{"compound": "NaHf2VF11 (sodium hafnium vanadium fluoride)", "space_group": "C2/m, No. 12", "lab value": "volume 14.25 Å³/atom (diffraction)", "method": "DFT (r2SCAN)", "volume [Å³/atom]": 14}